Simulation summary

Compound  Symmetry  Case  Functional  Result  observed
cubic CrFeCoAg  F-43m, No. 216  -  GGA-PBEsol  average DOS within approximately ±0.2 eV of the Fermi level 1.609 states/eV per atom; mean Fermi velocity ⟨vF⟩ 1.372 10⁵ m/s; electron spin polarization in an energy window around EF 24.81 %; largest local magnetic moment (spin contribution) 2.807 Bohr magnetons  -
α-quartz silica  -  biaxially strained by -2.4% in the (0001) plane  GGA-PBEsol  V/N 12.3 A^3/atom  unstrained SiO2 (P3221): volume 12.56 Å³/atom (298 K, diffraction)
tetragonal Re2MoO9  P4/mmm, No. 123  -  PET-OMat-S (machine-learned potential)  elastic tensor component C44 73.83 GPa  -
trigonal MgZnO2  P3m1, No. 156  -  rigid-ion Morse (force field)  relative energy vs. the Cm polymorph 0.79 meV/atom  -
monoclinic WHf2SnS8  C2/m, No. 12  -  PET-OMAD-S (machine-learned potential)  lowest optical phonon frequency at Γ (imaginary shown as negative) 47.88 cm^-1  -
monoclinic GeCSi6  Cm, No. 8  -  GGA-PBEsol  average DOS within approximately ±0.2 eV of the Fermi level 0.064 states/eV per atom  -
LiV2O4 spinel  -  -  r²SCAN  calculated electronic band gap 0.00 eV  -
Ni2B  I4/mcm  -  GGA-PBE  V/N 8.8 A^3/atom  volume 8.82 Å³/atom (diffraction)
Ga4Te3Se  P3m1  +3% uniaxial strain along [0001]  r2SCAN+D3(BJ)  V/N 29.7 A^3/atom  -
beta-gallium(II) sulfide  P63/mmc, No. 194  -  PBE+D3(BJ)  V/N 21.8 A^3/atom  volume 21.57 Å³/atom (diffraction)
hexagonal SbNbS4  P-6m2, No. 187  biaxially strained by +2% in the (0001) plane, cell otherwise fixed  PBE+D3(BJ)  average DOS within approximately ±0.2 eV of the Fermi level 0.712 states/eV per atom  -
cubic TiBiO3  Pm-3m, No. 221  -  GGA-PBEsol  V/N 12.1 A^3/atom  -
orthorhombic Ba3B2As4  P212121, No. 19  under 8 GPa pressure  r²SCAN  effective mass of electrons 0.42 mₑ  -
HgTiPt2  Fm-3m  -  GGA-PBE  average DOS within approximately ±0.2 eV of the Fermi level 0.709 states/eV per atom; mean Fermi velocity ⟨vF⟩ 4.509 10⁵ m/s  -
tetragonal AgY2Ge2  P4/mbm, No. 127  biaxially strained by +2% in the (100) plane, cell otherwise fixed  GGA-PBE  energy relative to the unstrained structure 9.178 meV/atom; mean in-plane stress σ∥ (positive = tensile) 3.423 GPa  -
monoclinic MgSnGe2N4  Cm, No. 8  -  HSE06@PBE  calculated electronic band gap 1.60 eV  -